When YPS (P4/nmm, No. 129) is calculated with r²SCAN, the crystal density is 4.33 g/cm^3, the energy relative to competing phases is 62 meV atom⁻¹, the cohesive energy is 5.23 eV/atom and the density of states at the Fermi level is 0.08 per eV per atom.
When Sc₂CAs (P6₃/mmc, No. 194) is calculated with r²SCAN, the ΔEf is -1.0 eV/atom.
When NaInS₂ (R3̄m, No. 166) is calculated with HSE, the calculated Eg^dir is 3.02 eV.
When HgB₂O₄ (P2₁/c, No. 14) is calculated with r²SCAN+rVV10, the shear modulus G is 21 GPa and the modulus of elasticity in tension is 53 GPa.
When Ba₂MgBr₆ (Fm3̄m, No. 225) is calculated with GGA-PBE, the V/N is 31 Å³/atom.
We ran r²SCAN on Ni6Si2B (P-62m) and found that its V/N is 10 Å³/atom. As measured, Ni6Si2B (P-62m) has a volume of 10.38 Å³/atom (diffraction).
When Nb₂Br₇F₃ (C2, No. 5) (start: r²SCAN) is calculated with G0W0 from r²SCAN, the minimum over k of Ec(k) − Ev(k) in r2SCAN-based G0W0 is 3.68 eV and the ΔEg (direct minus fundamental, G0W0 from r²SCAN) is 0.02 eV.
When Zn(OH)F (P2₁, No. 4) is calculated with HSE, the calculated VBM–CBM gap is 5.0 eV. When Zn(OH)F (Pna21) is measured, the optical gap is 3.25 eV (298 K, indirect transition assumed in Tauc analysis, UV-Vis Tauc plot).
When NaScS₂ (R3̄m, No. 166) is calculated with r²SCAN, the ΔEf is -2.0 eV/atom.
We ran DD-r²SCANH with spin-orbit coupling on Na4BiAlO6 (C2) and found that its calculated VBM–CBM gap is 4.6 eV.
When LiYCu₂O₄ (I4₁/a, No. 88) is calculated with r²SCAN, the V/N is 11 Å³/atom.
We ran GGA-PBE on K₅Mn₆Sb₄As₂ (I4/mmm, No. 139) and found that its crystal density is 4.24 g/cm^3, its energy relative to competing phases is 72 meV atom⁻¹, its cohesive energy is 2.86 eV/atom and its density of states at the Fermi level is 0.17 per eV per atom.
We ran HSE on HgMoO₄ (C2/c, No. 15) and found that its calculated VBM–CBM gap is 3.6 eV.
We ran r²SCAN+rVV10 on Li₂PdF₆ (P4₂/mnm, No. 136) and found that its ΔEf is -2.3 eV/atom.
When CrNbTcO₆ (P4₂nm, No. 102) is calculated with r²SCAN+U, the V/N is 11 Å³/atom.
We ran GGA-PBE on EuGe2-type SrGe₂ and found that its crystal density is 4.96 g/cm^3, its energy relative to competing phases is -37 meV atom⁻¹, its cohesive energy is 3.52 eV/atom and its density of states at the Fermi level is 0.14 per eV per atom.